Simulation summary

| Formula | Space group | Case | measured | Method | Remark | Result |
|---|---|---|---|---|---|---|
| β-indium(II) selenide | - | - | band gap = 1.28 eV | B3LYP | - | computed smallest direct gap 1.437 eV |
| Ge₂InSbTe₅ | No. 160 | - | - | rev-vdW-DF2 | - | volume 30.1 Å³ per atom |
| Mg₂CdSb₂ | No. 164 | - | - | WC | - | formation energy -0.20 eV per atom |
| Ti₂WHfSi₄ | No. 6 | - | - | PBEsol | - | lattice constant a 4.993 Å; lattice constant b 3.703 Å; lattice constant c 6.436 Å; density 7.962 g/cm³; mean distance to the nearest neighbour 2.484 Å; β of the conventional cell 91.20 ° |
| AuNi₂Mn | No. 25 | - | - | LDA (VWN) | - | net magnetic moment 1.15 μB per atom |
| Al2InGa3N3P3 | P31m | - | - | MACE-MPA-0 (machine-learned potential) | - | volume 16.0 Å³ per atom |
| Pt (platinum) | No. 225 | - | - | WC | - | density of states within about 0.2 eV of the Fermi level 1.820 states/eV per atom; mean Fermi velocity 4.232 10⁵ m/s |
| Sn₂HfSiO₈ | No. 47 | +2% biaxial strain in the (001) plane | - | r²SCAN | - | volume 11.6 Å³ per atom |
| Co2PtSi6 | P-3m1 | - | - | MACE-MPA-0 (machine-learned potential) | without LO-TO splitting | highest zone-center phonon frequency 382 cm⁻¹ |
| Cu₄CsAs₃ | No. 123 | - | - | r²SCAN | - | formation energy -0.16 eV per atom |
| ordered Hf₀.₅Zr₀.₅O₂ | No. 88 | +1% biaxial strain in the (001) plane | - | TPSS | - | mean electron effective mass 0.83 electron masses |
| ordered Si₀.₅Ge₀.₅O₂ | No. 65 | - | - | PBE | without LO-TO splitting | highest zone-center phonon frequency 846 cm⁻¹ |